First-principles data

1. cubic Co₃O₄: DFT (PBEsol) (remark: doubtful) highest spin magnetic moment among all atomic sites 2.177 Bohr magnetons; vs observed: ordered moment 3.26 μB (for Co²⁺ on the tetrahedral site, at 4.2 K, by neutron diffraction)
2. ordered In₀.₅Ga₀.₅Se, two-dimensional structure: DFT (PBEsol) calculated E_gap 1.67 eV
3. C, two-dimensional structure: DFT (PBEsol) (remark: without LO-TO splitting) highest phonon wavenumber at q = 0 (without LO–TO splitting) 1581 cm-1
4. ordered W₀.₅Mo₀.₅S₃ (#123): DFT (PBE) density of states N(E) averaged over approximately E_F ± 0.2 eV 0.662 states/eV per atom
5. CdCoO₂ (#26), collinear AFM, moments changing sign from one (100) plane to the next: DFT (r2SCAN) density of states N(E) averaged over approximately E_F ± 0.4 eV 0.188 states/eV per atom, highest spin magnetic moment among all atomic sites 2.585 Bohr magnetons
6. CdIMnP (#8): rSCAN calculated E_gap 0.00 eV
7. BrClF₂Pb₂ (#99), uniaxial strain ε = +3% along [100]: DFT (PBE) (remark: without LO-TO splitting) highest phonon wavenumber at q = 0 (without LO–TO splitting) 263 cm-1
8. tetragonal Br₆K₂Sn, uniaxial strain ε = +1% along [100]: DFT (PBE) calculated E_gap 1.56 eV
9. ordered Sn₀.₅Ge₀.₅ (#8), under biaxial strain of +1% in the (001) plane, other dimensions fixed: DFT (r2SCAN) density of states N(E) averaged over approximately E_F ± 0.2 eV 0.406 states/eV per atom
10. TaRu6N7 (R-3): DFT (r2SCAN) (remark: doubtful: the average over energy may be far from the value at the Fermi level itself, and can even change the other way) density of states N(E) averaged over approximately E_F ± 0.4 eV 0.460 states/eV per atom
11. Ge₃LiSr₂ (#58), uniaxial strain ε = -1% along [010]: DFT (PBE) density of states N(E) averaged over approximately E_F ± 0.4 eV 0.238 states/eV per atom
12. GaAlO3 (Cm), -4.5% biaxial strain in the (001) plane: PET-OMAD-S (machine-learned potential) strain energy E_s 39.16 meV atom⁻¹, average in-plane stress (σ_xx + σ_yy)/2 (tensile > 0) -12.13 GPa
13. Co₃Ni₂Si₁₀ (#12), uniaxial strain ε = -2% along [001]: GFN1-xTB (tight binding) volume 14.0 Å3/atom
14. AuPd (#166), under biaxial strain of +2.4% in the (0001) plane, other dimensions fixed: PET-MAD-S 1.6 (machine-learned potential) (remark: without LO-TO splitting) highest phonon wavenumber at q = 0 (without LO–TO splitting) 173 cm-1
15. CoCuSeTe, two-dimensional structure: PW91 magnetic moment per atom 0.63 μ_B/atom
16. B₂FeNi (#119): DFT (PBEsol) volume 7.8 Å3/atom
17. sinoite (N₂OSi₂): GW (G0W0 from PBEsol) calculated E_gap 7.07 eV
18. ClMn₂P (#99), at the lattice parameters of Mn₂AsCl: vdW-DF-cx (remark: doubtful: it relaxed to a cell whose proportions differ from the given one's by over 8%) magnetic moment per atom 0.00 μ_B/atom
19. LaNaO₆Sn₂ (#225), pressurized to 5 GPa: DFT (LDA) (remark: doubtful) hole effective mass (harmonic mean over directions) 1.127 mₑ
20. MoSe₂Te₂W (#187): rVV10 (remark: without LO-TO splitting) highest phonon wavenumber at q = 0 (without LO–TO splitting) 278 cm-1
21. Cu₂FeSe₄Sn (#42), biaxial ε_∥ = -0.8%, (100) plane: MACE-MPA-0 (machine-learned potential) volume 23.4 Å3/atom
22. GaN₃ScY (#156): DFT (LDA) (remark: doubtful: it includes the strain energy of another functional's geometry) E_form -1.48 eV per atom
23. BiMg₂ (#191): SevenNet-0 (machine-learned potential) (remark: doubtful: it relaxed to a cell whose proportions differ from the given one's by over 8%) volume 26.4 Å3/atom
24. Hf6CN5 (C2/m), -1.6% uniaxial strain along [100]: DFT (r2SCAN) longest Hf–neighbour distance in the first coordination sphere 2.292 Å, ⟨ε_⊥⟩ 0.308 %
25. TiV3O8 (Cm), -1.2% biaxial strain in the (001) plane: DFT (LDA) magnetic moment per atom 0.25 μ_B/atom
26. CsCl-type BrCs (#221), biaxial ε_∥ = +1.2%, (110) plane: WC calculated smallest valence-to-conduction band gap at the same k-point 4.369 eV; vs observed: unstrained BrCs (CsCl type, Pm-3m): band gap 7.3 eV (mostly low-temperature values)
27. CdPbS₂ (#59): DFT (LDA) calculated E_gap 0.51 eV
28. TaTe₄W (#187): LAK calculated E_gap 0.00 eV
29. In₂Te₅ (#87): DFT (PBEsol) (remark: doubtful) ⟨ε_∞⟩ 16.61, mean long-wavelength refractive index 4.076
30. ordered Sn₀.₅Si₀.₅O₂ (#216), at the lattice parameters of TiSiO₄: DFT (PBE) calculated smallest valence-to-conduction band gap at the same k-point 3.756 eV
31. AgAl₉CuIr (#99), biaxial ε_∥ = +1.5%, (001) plane: DFT (PBEsol) density of states N(E) averaged over approximately E_F ± 0.4 eV 0.350 states/eV per atom, average in-plane stress (σ_xx + σ_yy)/2 (tensile > 0) 2.641 GPa
32. NbO₄Sc (#65): DFT (PBE) (remark: without LO-TO splitting) highest phonon wavenumber at q = 0 (without LO–TO splitting) 778 cm-1